Calculated properties

compound  symmetry  system  functional  remark  result  experimental value
NbPd2Ta  P4/mmm  -  DFT (LDA)  without LO-TO splitting  top zone-centre optical mode 233 1/cm  -
Nb2Zn  I4/mmm  -  PET-OMat-S (machine-learned potential)  -  bulk elastic modulus 145 GPa  -
KAgF2  P63/mmc  -3% biaxial strain in the (11-20) plane  PET-OMat-S (machine-learned potential)  -  mean atomic volume 17.0 Å^3/atom  -
gamma-GaSe  R3m  -  HSE06+D3  -  theoretical Eg (direct) 1.903 eV  band gap 2.01 eV (295 K, photoluminescence peak)
S2Se4Zr3  R3  at 1.5 GPa  GFN1-xTB (tight binding)  doubtful: it relaxed to a cell whose proportions differ from the given one's by over 8%  min. optical phonon freq. at Γ (imag. as negative) 52.07 1/cm  -
Ti6AuPd  Pm-3  -  DFT (PBEsol)  -  mean atomic volume 15.8 Å^3/atom  -
CuKMgSe2  P2/c  -  hybrid DFT (HSE06)  -  theoretical Eg (direct) 3.457 eV  -
CoNi4  Immm  -  MEAM (force field)  without LO-TO splitting  top zone-centre optical mode 323 1/cm  -